## hexagonal stannic selenide (SnSe2) (P63mc), on the lattice of SnS2
r²SCAN+D3(BJ) results
calculated lowest direct band-gap energy E_dir: 0.792 eV
lab value: unstrained SnSe2 (CdI2 type (C6), P-3m1): smallest direct gap 1.62 eV (direct transition, optical absorption)

## monoclinic HfZrSnGeO8 (Pm), -0.5% uniaxial strain along [001]
DFT (PBEsol) results
calculated band gap: 2.1 eV

## trigonal ordered GaSe0.125S0.875 (P3m1)
PBE+D3(BJ) results
hole effective mass (harmonic mean over directions): 0.387 m_0

## rhombohedral ordered Sn0.5Si0.5O2 (R-3m)
SevenNet-0+D3(BJ) (machine-learned potential) results
V/N: 22 Å³ per atom

## hexagonal Al2NP (P-6m2), at 6 GPa
PET-MAD-S 1.6+D3(BJ) (machine-learned potential) results
V/N: 15 Å³ per atom

## A15 V3As (Pm-3n), +1.5% biaxial strain in the (110) plane
DFT (PBE) results
V/N: 13 Å³ per atom

## trigonal BaAlSiH (P3m1), +0.5% biaxial strain in the (0001) plane
revPBE results
ΔE vs. the undeformed cell: 0.344 meV/atom
avg. in-plane stress (+ = tension): 0.650 GPa

## Pb3CdSeTe3 (Pmmm), -2.4% uniaxial strain along [010]
DFT-LDA results
uniaxial tensile stress (negative in compression): -3.476 GPa

## MgNb2O6 (P21/c)
HSE06@PBE results
calculated lowest direct band-gap energy E_dir: 5.302 eV
lab value: MgNb2O6 (Pbcn): optical gap 4.2 eV (single crystal, 15 K, optical absorption edge)

## hexagonal ordered Si0.5Ge0.5 (P63mc), -3% biaxial strain in the (11-20) plane
DFT (PBEsol) results
strain perpendicular to the (11-20) plane: 1.953 %

## CdS (P63mc)
r2SCAN meta-GGA results
calculated band gap: 1.6 eV
lab value: CdS (sphalerite, F-43m): band gap 2.42 eV (298 K)

## monoclinic ScGa3O6 (Cm)
DFT (PBE) results
Sc-site bond length averaged over the 6 nearest neighbours: 2.120 angstrom

## monoclinic Zn3WN4 (Pm)
DFT (PBEsol) results
theoretical density: 7.295 g cm⁻³
average distance from each atom to its closest neighbor: 1.886 angstrom

## tetragonal SrCoSeO2 (P4/mmm)
DFT (PBEsol) results
remark: doubtful: the average over energy may be far from the value at the Fermi level itself, and can even change the other way
N(E) within ~0.4 eV of EF: 0.786 states/eV per atom

## monoclinic dichromium pentafluoride (Cr2F5) (C2/c)
DFT (PBEsol) results
formation energy from the elements: -2.4 eV atom⁻¹

## Co7Pd3 (P3m1), +1% uniaxial strain along [1-100]
PET-OMat-S (machine-learned potential) results
V/N: 12 Å³ per atom